Computed values

Task: estimate the mBJ result for MgCu2GeTe4 (I-4, no. 82).
Answer: calculated direct band gap 0.424 eV

Q: What does DFT (r2SCAN) give for TaMoCuAl5 (P4/mmm, no. 123) ((001) plane strained biaxially by -2%)?
A: The near-Fermi-level density of states (DOS, window half-width ≈ 0.2 eV) is 0.306 states/eV per atom, the strain energy is 14.16 meV per atom and the mean in-plane stress (negative in compression) is -7.904 GPa.

Q: What does DFT (PBEsol) give for Cu2Sc2S3Se (C2, no. 5) (pressure: 1 GPa)?
A: The harmonic mean of the directional hole effective masses is 1.466 m0.

Q: What does PBEsol+D3 give for GeSi2C2Sn (Imm2, no. 44) (pressure: 3 GPa)?
A: The near-Fermi-level density of states (DOS, window half-width ≈ 0.2 eV) is 0.244 states/eV per atom.

Experimentally, CdGa2Se4 (I-4) has a volume of 25.28 Å³/atom (diffraction).
Task: estimate the DFT (PBE) result for CdGa2Se4 (Fd-3m).
Answer: volume per atom 24.4 Å³/atom

Q: What does PBE+U give for Li3Fe2NiO6 (C2/m)?
A: The net magnetization is 0.92 Bohr magnetons per atom.

Q: What does LAK give for GeZr2NbO8 (P-4m2, no. 115) (remark: doubtful)?
A: The near-Fermi-level density of states (DOS, window half-width ≈ 0.4 eV) is 0.214 states/eV per atom.

Experiment gives unstrained CsMn2P2 (I4/mmm) a volume of 23.87 Å³/atom (diffraction).
Task: estimate the DFT (PBEsol) result for CsMn2P2 (I4/mmm) (+1.6% biaxial strain in the (001) plane).
Answer: volume per atom 20.8 Å³/atom

Q: What does PBE+D4 give for MgCdZn3Te5 (R3m, no. 160)?
A: The ΔH_f is -0.46 eV per atom.

Q: What does PBE+U give for Cd3VRhO6 (P-1, no. 2)?
A: The maximum local spin moment is 1.910 μB.

Task: estimate the HSE06@PBE result for GeSi2N4 (Pm, no. 6) ((001) plane strained biaxially by +1%).
Answer: calculated bandgap energy 4.70 eV

Experiment gives NbO2 (α, I41/a) a formation enthalpy of -795.3 kJ/mol (298 K).
Q: What does DFT (PBE) give for niobium dioxide (I41/a, no. 88) (remark: doubtful: it includes the strain energy of another functional's geometry)?
A: The ΔH_f is -2.51 eV per atom.

Experiment gives ScNbO4 (monoclinic wolframite-type, P2/c) a band gap of 4.8 eV (powder, UV-vis diffuse reflectance).
Q: What does GW (G₀W₀@PBE) give for scandium niobate (P-4m2, no. 115)?
A: The calculated direct band gap is 3.354 eV.

Q: What does DFT (PBEsol) give for CdZnSSe (P3m1, no. 156) (+1.2% uniaxial deformation along [0001])?
A: The ⟨ε_⊥⟩ is -0.378 %.

Task: estimate the DFT (PBEsol) result for YSc2InN4 (P2/m, no. 10) (-1% uniaxial deformation along [001]).
Answer: harmonic mean of the directional hole effective masses 0.400 m0, strain energy 1.299 meV per atom and tension-positive uniaxial stress -3.367 GPa

Task: estimate the WC result for TiOTe (P3m1).
Answer: calculated bandgap energy 0.00 eV

Task: estimate the PET-OMAD-S+D3(BJ) (machine-learned potential) result for SnSi5C6 (P3m1, no. 156).
Answer: K_0 202 GPa

Task: estimate the PBE+D3(BJ) result for TaReS2Se2 (P3m1, no. 156).
Answer: volume per atom 19.1 Å³/atom

Task: estimate the vdW-DF-C09 result for WMoO4 (P-6m2, no. 187).
Answer: volume per atom 11.3 Å³/atom

Task: estimate the MACE-MPA-0 (machine-learned potential) result for Cd2Zn2S3Se (P3m1, no. 156) (under uniaxial strain of +1.5% in the [0001] direction, other dimensions fixed).
Answer: strain energy 1.726 meV per atom and tension-positive uniaxial stress 1.514 GPa

Task: estimate the DFT (PBEsol) result for ThSb2 (P4/nmm).
Answer: ΔH_f -0.80 eV per atom

Task: estimate the DFT (PBE) result for W2RhCoAl4 (R-3m, no. 166) (pressure: 12 GPa).
Answer: lattice parameter a 4.236 Å, c 20.72 Å, crystallographic density D_x 9.863 g/cm^3, mean nearest-neighbour (NN) spacing 2.567 Å and W-site bond length averaged over the 14 nearest neighbours 2.765 Å

Q: What does DFT (PBE) give for Co6PbSb (P4/mmm, no. 123) (remark: doubtful)?
A: The ΔH_f is 0.35 eV per atom.

Q: What does MACE-MPA-0 (machine-learned potential) give for Fe2Ga (Cmmm, no. 65) (pressure: 3 GPa)?
A: The volume per atom is 12.7 Å³/atom.